First-principles data

chalcopyrite CdGeP2 (I-42d) by r2SCAN -> calculated band gap 1.23 eV; vs experiment: band gap 1.7 eV (single crystal, absorption edge and electroreflectance)
Mg2HgS3 (Cmc21) by r2SCAN+rVV10 -> volume 23.5 Å³/atom
Ru5PtGa6 (Immm) by r2SCAN -> net moment 0.00 μB/atom
Ca3MnV4(PO4)8 (C2/m) by r2SCAN+U (remark: the magnetic order is undecided) -> net moment 0.00 μB/atom
Sr3Ag4Sn4 (Immm) by r2SCAN+rVV10 -> density 6.48 g/cm³, cohesive energy 3.41 eV/atom, states at Fermi level 0.404 per eV per atom
Sc30Ti6N36F (P1), no spin by r2SCAN -> density 4.47 g/cm³, cohesive energy 6.52 eV/atom, states at Fermi level 0.137 per eV per atom
Cu2CdSiSe2S2 (C2) by r2SCAN, without spin-orbit coupling, over all directions -> mean electron mass 0.18 m_e
SrSbSe2F (P4/nmm), interstitial Cl by a hydrogen-like model (on r2SCAN+rVV10's band mass) (remark: a hydrogen-like estimate) -> defect's donor level, below the conduction-band bottom 0.00 eV, defect's deepest level, from the nearer band edge 0.00 eV
hR24-WB3 by r2SCAN -> volume 9.1 Å³/atom
Y3ZrRh4 (P4/mmm) by r2SCAN -> energy of formation -0.87 eV/atom
Mg32BC15 (Im-3m) by r2SCANh -> volume 13.4 Å³/atom
YAlSe3 (P21/c) by r2SCAN+rVV10 -> bulk modulus 53 GPa
Co7Al3(510) surface (C2/m) by r2SCAN -> surface energy 2.26 J/m2
LaMgAg (P-62m) by HSE06 -> calculated band gap 0.00 eV
MgAl2S4 (R-3m) by a hybrid's calculation of manganese's light (HSE06 ΔSCF on r2SCAN+U's structure, scaled to measurement) -> energy of Mn²⁺'s emission 1.526 eV
Hf5Si3 (P63/mcm) by r2SCAN+rVV10 -> volume 18.2 Å³/atom